Simulation summary

CuHg2GaSe4 (Aem2) | PET-OMat-S (machine-learned potential) | volume 26.3 Å³/atom
UCu2Si2 (P4/nmm) | DFT (r2SCAN) | magnetic moment 0.52 μB/atom [measured: UCu2Si2 (I4/mmm): net moment 0.35 μB/atom (at 2 K, by magnetisation measurements, on a single crystal)]
CaLaSn4 (F-43m) | mBEEF | formation energy -0.46 eV/atom
Y4As3P (Pm-3m) | rev-vdW-DF2 | volume 23.8 Å³/atom
Cu6PbWSe8 (F-43m) | hybrid DFT (HSE06) | computed smallest direct gap 0.154 eV
monoclinic niobium(IV) telluride, (010) in-plane biaxial strain of +4.5%, no out-of-plane cell relaxation | MS-B86bl | density of states within about 0.2 eV of the Fermi level 0.432 states/eV per atom
ReNi2Pd2Cu3 (P4mm) | DFT-PBEsol | density of states within about 0.2 eV of the Fermi level 0.918 states/eV per atom | spin polarisation near the Fermi level 1.00 % | largest spin moment on one atom 0.679 μB
Ni3Sn2In (Cmcm) | PET-OMat-S (machine-learned potential) | shear modulus (Hill average) 34.28 GPa | Young's modulus (Hill average) 92.75 GPa | Poisson's ratio (Hill average) 0.353 | longitudinal speed of sound in a polycrystal 4.252 km/s | transverse speed of sound in a polycrystal 2.029 km/s | elastic Debye temperature 261.4 K